Crystal  Symmetry  Case  Method  Remark  Result
HfTi2O  Cmmm, orthorhombic  (0 0 1) slab  r2SCAN+rVV10  -  surface energy σ 2.8 J/m2
Pd3Se4  C2/m  -  r2SCAN+rVV10  -  compression modulus 89 GPa
Rb3Pt4Tl4  I-43m, cubic  -  DFT (PBEsol)  -  formation energy from the elements -0.1 eV atom⁻¹
strontium trisulfide (SrS3)  Pc, monoclinic  -  DFT (r2SCAN)  -  average volume per atom 25 Å³ per atom
Ti2Pt  I4/mmm, tetragonal  (1 1 0) slab  RPBE  -  ΔE_H (RPBE) -0.72 eV; ΔE_S (RPBE) -2.88 eV; RPBE adsorption energy difference E_ads(H) − E_ads(S) 2.16 eV
Mg4Cd11BeTe16  I-42m, tetragonal  -  HSEsol  -  formation energy from the elements -0.6 eV atom⁻¹
K2SnTe5  I4/mcm  -  r2SCAN+rVV10  -  net magnetization 0.0 μ_B/atom
La8Ir24AuAl15  Cmm2, orthorhombic  -  DFT (r2SCAN)  -  net magnetization 0.0 μ_B/atom
CsSmSiS4  P2_12_12_1, orthorhombic  anion: S  r2SCAN+rVV10  -  hydrolysis energy (forming H2S) -0.68 eV per H₂O
cadmium pyrotantalate (Cd2Ta2O7)  Fd-3m, cubic  (2 1 1) slab  r2SCAN+rVV10  a learned potential puts a cut that couldn't be used 0.13 J/m² lower  EA (semi-local DFT) 3.92 eV; VBM depth below vacuum (semi-local functional) 6.53 eV
stage-1 rubidium graphite  -  (0 0 1) slab, different surface termination  DFT (r2SCAN)  -  surface energy σ 0.2 J/m2
CuNi2O4  C2/m, monoclinic  -  r2SCANh  -  maximum magnetic moment on an individual atom 0.90 μB; μ0M 0.17 T; E(lowest non-FM order) − E(FM) -34 meV per magnetic atom
cubic zirconium trialuminide  -  -  r2SCAN+rVV10  -  compression modulus 113 GPa
V6MnSi  Pm-3  (211) surface  DFT (r2SCAN)  -  work function Φ 4.1 eV
Ge2P2S6  Pc  (010) surface  band alignment in G0W0 (on r2SCAN's bands)  -  IP (G0W0) 6.90 eV; electron affinity χ of the lowest-energy surface from G_0W_0 3.62 eV
Zr5Ge2Sb2  Cmcm, orthorhombic  O(i)  DFT (r2SCAN)  -  binding energy (BE) of one additional O atom 2.31 eV; excess volume of the cell with one added O atom over the pristine cell 13.8 Å^3; change in the cell's net magnetic moment due to a single oxygen interstitial 0.00 μB
Sc2Ge2O7  Fd-3m  -  hybrid DFT (HSE06)  -  electron complexity factor (HSE06) 5.2; HSE06 electron effective mass along the lightest direction 1.97 m_e; largest principal electron effective mass (HSE06) 1.97 m_e; smallest HSE06 direct gap between the first and second conduction bands near the band edge 0.00 eV; assured n-type complexity factor calculated with the HSE06 hybrid functional 5.2; assured electron density-of-states effective mass (HSE06) 5.91 m_e
BaGaAlSe4  P4/nbm, tetragonal  -  r2SCAN+rVV10  -  G-modulus 19 GPa; Young modulus 48 GPa
Tm2PbTe  R-3m  neutral Te vacancy  r2SCAN+rVV10  4f moments left out  vacancy-induced change in total magnetic moment 0.00 μB
MgZrN2  P6_3/mmc, hexagonal  -  DFT (r2SCAN)  -  volumetric mass density 5.24 g/cc; decomposition energy ΔEd (compound minus competing phases) 202 meV atom⁻¹; cohesive energy Ec 5.65 eV atom⁻¹
Ca2AlO3Cl  P4/nmm, tetragonal  -  a hybrid's calculation of manganese's light (HSE06 ΔSCF on r2SCAN+U's structure, scaled to measurement)  -  emission energy Eem of Mn²⁺ 1.7 eV
BiZrO4  P-1, triclinic  -  DFT (r2SCAN)  -  electronic dielectric permittivity εel (r2SCAN meta-GGA) 5.71
Zr4Zn3  P6/mmm  (10-13) surface  DFT (r2SCAN)  -  surface energy σ 1.8 J/m2
AgGa3(NO2)4(NO3)16  P1, triclinic  -  r2SCAN+rVV10  -  compression modulus 16 GPa